Computed values

* hexagonal PbI2 [P63mc], neutral V_Pb (site 1 of 2), 36-atom simulation cell: PBE+D3(BJ) theoretical widest gap near the Fermi level 2.108 eV, theoretical gap between filled and empty levels 0.000 eV; vs experiment: undoped PbI2 (4-layer polytype, P63mc): band gap = 2.54 eV (1.5 K)
* rhombohedral LaRbF4 [R-3m]: PBEsol+D3(BJ) (remark: doubtful) hole mass (harmonic mean over directions) 4.059 m_e
* AuBe [P213], neutral Au vacancy, 32-atom cell: r²SCAN density of states within about 0.4 eV of the Fermi level 0.256 states/eV per atom
* monoclinic Al4PAsSb2 [Cm]: GGA-PBEsol formation energy -0.25 eV/atom
* reidite (ZrSiO4) [I41/a], (001) surface, 13.1-Å-thick slab: GGA-PBE ionization energy 7.55 eV
* monoclinic Al2Ga2GeO8 [C2/m], neutral V_O (next to 2 Al and 1 Ge), 39-atom simulation cell: WC theoretical widest gap near the Fermi level 2.280 eV, theoretical gap between filled and empty levels 2.280 eV
* Ge2PbSiN4O2 [P1]: GGA-PBEsol mean distance from Pb to its 4 nearest neighbours 2.117 Å
* monoclinic SnIn7Sb6As2 [Cm], widely separated impurity pair: PET-OMat-S (machine-learned potential) interaction energy of the pair (negative for attraction) 0.170 eV
* monoclinic V2TiHfO8 [Cm]: HSE net magnetic moment 0.17 μB/atom
* trigonal WSSe [P-3m1], two-dimensional structure, 2 ML: PBE+D3(BJ) cleavage energy 0.62 J/m2
* tetragonal YB4(100) surface [P4/mbm], 10.5-Å-thick slab: DFT-LDA density of states within about 0.2 eV of the Fermi level 0.232 states/eV per atom
* orthorhombic AgW2(010) surface [Fmmm], 8.9-Å-thick slab: EAM (force field) surface energy 1.85 J/m2
* trigonal ZnCdO2(11-20) surface [P3m1], 6.8-Å-thick slab: GGA-PBEsol mean distance to the nearest neighbour 1.968 Å, distance between the film's outermost nuclei 5.445 Å, shortest distance between two atoms 1.867 Å
* monoclinic Sn2Ge4Se3Te3(010) surface [Cm], 6.3-Å-thick slab: rev-vdW-DF2 ionization energy 4.89 eV
* beta-Ga2O3 [C2/m], (100) surface, 17.9 Å film: GGA-PBE ionization energy 7.02 eV
* anatase TiO2 [I41/amd], (110) surface, 5.3 Å film: GGA-PBEsol ionization energy 7.26 eV; vs experiment: TiO2 (anatase, I41/amd): ionisation energy = 7.3 eV (valence band maximum relative to vacuum)
* tetragonal TiHfO4 [I-4m2]: GLLB-SC theoretical smallest direct gap 4.650 eV
* AlN [Fm-3m], (110) surface, 21.5 Å film: HSE electron affinity 2.99 eV; vs experiment: AlN (phase not stated): electron affinity = 1.9 eV (clean surface, approximate)
* Al3NPSb [Cm], (010) surface, 3.6 Å film: r²SCAN mean distance to the nearest neighbour 2.024 Å, distance between the film's outermost nuclei 3.504 Å, shortest distance between two atoms 1.802 Å
* rhombohedral BiScO3 [R3c], Sn_Sc, substituted fraction x = 1/6: GGA-PBEsol theoretical widest gap near the Fermi level 2.875 eV, theoretical gap between filled and empty levels 0.000 eV
* tetragonal Zn2Ni2SbAs [P4mm], P_As, substituted fraction x = 1/4: r²SCAN (remark: doubtful: it includes the strain energy of another functional's geometry) substitution energy -0.30 eV
* monoclinic Be4Ca2AsP3 [Cm]: HSE06@PBE theoretical band gap 1.40 eV
* TiTaNb2C4 [P4mm], (110) surface, 6.6 Å film: r²SCAN surface energy 1.57 J/m2
* WP [P-6m2], (11-20) surface, 9.6 Å film: GGA-PBEsol work function 4.79 eV
* trigonal Ta2HfC3 [P-3m1]: AM05 density of states within about 0.4 eV of the Fermi level 0.273 states/eV per atom
* hexagonal PbGe2C(11-20) surface [P-6m2], 3.9-Å-thick slab: GGA-PBE work function 4.30 eV
* triclinic CdZnMg2Cl8 [P-1]: r2SCAN+D3(BJ) theoretical band gap 4.82 eV
* MoFe [Cmme]: EAM (force field) volume 13.9 Å³/atom
* fcc Fe [Fm-3m], (001) surface, 14.0 Å film: MEAM (force field) (remark: not the ground state) surface energy 2.35 J/m2; vs experiment: Fe (γ, Fm-3m): mean surface energy = 2.1 J/m² (polycrystal)
* Sb4Se5S, two-dimensional structure: GGA-PBEsol formation energy -0.22 eV/atom
* trigonal Ge7Si [P3m1]: GGA-PBEsol theoretical gap between filled and empty levels 0.063 eV
* tetragonal Hf2GeSiO8 [I-4]: GGA-PBE (remark: doubtful) hole mass (harmonic mean over directions) 1.496 m_e